compound, symmetry, theory, remark, ΔH_f [eV per atom], observed
Hf4AgZnAl4Ga2, P-1, DFT (PBEsol), -, -0.42, -
Ru4Al3Ge, No. 229, PET-OMAD-S (machine-learned potential), -, -0.59, -
YbSi, Cmcm, r2SCAN+rVV10, doubtful: it includes the strain energy of another functional's geometry, -0.71, "formation enthalpy -102.2 kJ/mol, or -0.5296 eV/atom (298 K, Knudsen effusion mass spectrometry and weight loss)"
Cd4H5F3, No. 215, PET-MAD-S 1.6 (machine-learned potential), -, -0.57, -
TiTa2NbC4, No. 65, DFT (r2SCAN), -, -0.84, -
ordered In0.8Ga0.2P, No. 160, DFT (PBE), -, -0.26, -
Na2SnSe3, No. 2, MACE-MPA-0 (machine-learned potential), -, -0.78, -
HfSiS, P4/nmm, RPBE, doubtful: it includes the strain energy of another functional's geometry, -1.04, -